| Formula | Space group | System | Theory | Remark | Result | measured |
|---|---|---|---|---|---|---|
| Mg2TiZrO6 | R3 | - | rigid-ion Morse (force field) | - | B0 155 GPa | - |
| Cd1 O4 Zn3 | - | sheet | RPBE | - | reciprocal of the direction-averaged inverse hole effective mass 1.820 mₑ | - |
| B1 lithium bromide | - | at 1 GPa | DFT (r2SCAN) | doubtful | reciprocal of the direction-averaged inverse hole effective mass 0.894 mₑ | - |
| Ge2 Th3 | No. 127 | -2.25% biaxial strain in the (001) plane, other dimensions held | DFT (PBEsol) | without LO-TO splitting | top zone-centre optical mode 220 cm⁻¹ | - |
| Na1 O2 V1 | No. 166 | - | hybrid DFT (HSE06) | not the ground state | largest on-site spin moment 1.843 μ_B | Na1 O2 V1 (C2/m): ordered moment = 0.98 μB (powder, for V) |
| YTaO4 | Imm2 | - | DFT (PBE) | doubtful: it includes the strain energy of another functional's geometry | E − E(Pmn21 ordering) -0.003 meV per atom | - |
| Ge3 Pd8 Si1 | No. 187 | on the lattice of Ni8Ge3Si | DFT (LDA) | - | calculated VBM–CBM gap 0.00 eV | - |
| Cd1 Na1 Sb1 | No. 62 | +1.6% biaxial strain in the (001) plane | DFT (PBEsol) | doubtful: the gap is so narrow that the bands may be crossed or inverted | calculated VBM–CBM gap 0.02 eV | - |